- rhombohedral CaGeIn2O6 [R-3, No. 148]: AM05 V/N 14 Å3/atom
- hexagonal SiSn [P6_3mc, No. 186]: DFT-LDA V/N 27 Å3/atom
- rhombohedral MoSe6Zr3 [R-3, No. 148]: SevenNet-l3i5 (machine-learned potential) V/N 23 Å3/atom
- orthorhombic InPd2Sr [Pmma, No. 51]: r²SCAN V/N 23 Å3/atom
- rhombohedral Cr7Nb6 [R-3m, No. 166]: SevenNet-0 (machine-learned potential) V/N 15 Å3/atom
- monoclinic MoS4Zr [C2/m, No. 12]: rev-vdW-DF2 V/N 20 Å3/atom
- tetragonal AgAuPt6 [P4/mmm, No. 123]: EAM (force field) V/N 15 Å3/atom
- monoclinic Mg5OPb2Sr [Cm, No. 8]: r²SCAN V/N 22 Å3/atom
- Si2Te5 [C2/m]: WC (remark: doubtful: it relaxed to a cell whose proportions differ from the given one's by over 8%) V/N 29 Å3/atom
- orthorhombic Cr2Pd3Pt3 [Fmmm, No. 69]: MACE-MPA-0 (machine-learned potential) (remark: not the ground state) V/N 15 Å3/atom
- hexagonal AuIn2Ni3 [P6/mmm, No. 191], under biaxial strain of -2.4% in the (0001) plane: DFT-LDA V/N 15 Å3/atom
- rutile-type O2Ta: PET-MAD-S 1.6 (machine-learned potential) V/N 12 Å3/atom [experiment: O2Ta (I41/a): volume 11.31 Å³/atom (diffraction)]
- trigonal Al2C2Cr3Hf [P3m1, No. 156]: MS-PBEl V/N 12 Å3/atom
- tetragonal BaO8Sb5 [P4/m, No. 83]: r2SCAN+D3(BJ) V/N 17 Å3/atom
- orthorhombic Hf2NTi2 [Cmmm, No. 65]: SG4 V/N 16 Å3/atom
- WRh2Al [P4/mmm], +1% biaxial strain in the (100) plane: GGA-PBEsol V/N 14 Å3/atom
- orthorhombic Ag5Al6 [Immm, No. 71]: GGA-PBEsol V/N 17 Å3/atom
- triclinic BaLaNbO6Zn [P1, No. 1]: r²SCAN V/N 13 Å3/atom
- monoclinic Bi4SSeTe4 [P2/m, No. 10], uniaxial strain ε = -1.5% along [010]: GFN1-xTB (tight binding) (remark: doubtful: it relaxed to a cell whose proportions differ from the given one's by over 8%) V/N 28 Å3/atom
- orthorhombic NiSi3Ta2 [Fmmm, No. 69]: r²SCAN V/N 14 Å3/atom
- trigonal Ga2Ge2Te5 [P-3m1, No. 164], under biaxial strain of -1% in the (0001) plane: r2SCAN+rVV10 V/N 27 Å3/atom
- trigonal CdTe2Zn [P3m1, No. 156]: DFT-LDA V/N 30 Å3/atom
- tetragonal Hf4N4Nb [I4/m, No. 87]: r2SCAN+SOC V/N 13 Å3/atom
- orthorhombic Fe3GaN [Cmcm, No. 63], under biaxial strain of +1.5% in the (001) plane: GGA-PBEsol V/N 10 Å3/atom